Simulation summary

HSE predicts that Mg3HgS2Cl4 (C2/m, #12) has a volume of 26.1 Å³ per atom.
r²SCAN predicts that the lithium tungsten oxide Li4WO5 (C2/c, #15) has a volume of 10.2 Å³ per atom.
r²SCAN predicts that LiMg2Al2PTe4 (P21) has a volume of 29.1 Å³ per atom.
r2SCAN+rVV10 gives the silver aluminum sulfide Ag3Al5S9 (Cc, #9) a volume of 21.2 Å³ per atom.
r²SCAN predicts that Ag4PbBi2CdCr16O56 (I4) has a volume of 14.3 Å³ per atom.
r²SCAN gives the thorium tin oxide Th3SnO7 (P4/nmm, #129) a volume of 15.4 Å³ per atom.
r²SCAN predicts that Sn7GeO16 (Immm, #71) has a volume of 11.7 Å³ per atom.
r2SCAN+U gives the potassium copper oxide KCu3O4 (P4/mmm, #123) a volume of 14.4 Å³ per atom.
r2SCAN+rVV10 gives In2TeS2 (Cm, #8) a volume of 25.3 Å³ per atom.
r²SCAN predicts that the Er-Tm-Au compound ErTmAu2 (Amm2, #38) has a volume of 22.7 Å³ per atom.
r²SCAN gives Ta3NbMn4Co8Sb8 (R3m, #160) a volume of 17.1 Å³ per atom.
r2SCAN+rVV10 gives TiNb2S6 (P63/mcm) a volume of 19.4 Å³ per atom.
HSE gives DyZnAsO (P63mc, #186) a volume of 17.7 Å³ per atom.
r²SCAN gives the scandium tin sulfide Sc2SnS4 (P2/m, #10) a volume of 23.1 Å³ per atom.
GGA-PBEsol predicts that KBa3Ir2Ta2O12 (Pn-3m, #224) has a volume of 12.8 Å³ per atom.
r²SCAN predicts that the hafnium sulfide HfS (Fm-3m, #225) has a volume of 17.1 Å³ per atom.
HSE predicts that BaLa2O4 (R3m) has a volume of 20.4 Å³ per atom.
r²SCAN gives the La-Tl compound La2Tl (P-6m2, #187) a volume of 33.2 Å³ per atom.
r²SCAN predicts that the barium indium tantalum oxide Ba2In2Ta2O9 (P-3m1, #164) has a volume of 14.0 Å³ per atom.
r²SCAN gives SrLa7Cr4Ru4O24 (P1, #1) a volume of 12.1 Å³ per atom.
GGA-PBEsol predicts that PbO2 (P-1) has a volume of 15.5 Å³ per atom. Measurements on PbO2 (P42/mnm) find a volume of 13.88 Å³/atom (diffraction).
r2SCAN+rVV10 gives the Cs-K-Au compound CsKAu2 (Pmmn, #59) a volume of 34.5 Å³ per atom.
r²SCAN gives Ti7C6N (R-3, #148) a volume of 10.0 Å³ per atom.
r2SCAN+U gives the magnesium vanadium oxide Mg2VO3 (P-3m1, #164) a volume of 9.5 Å³ per atom.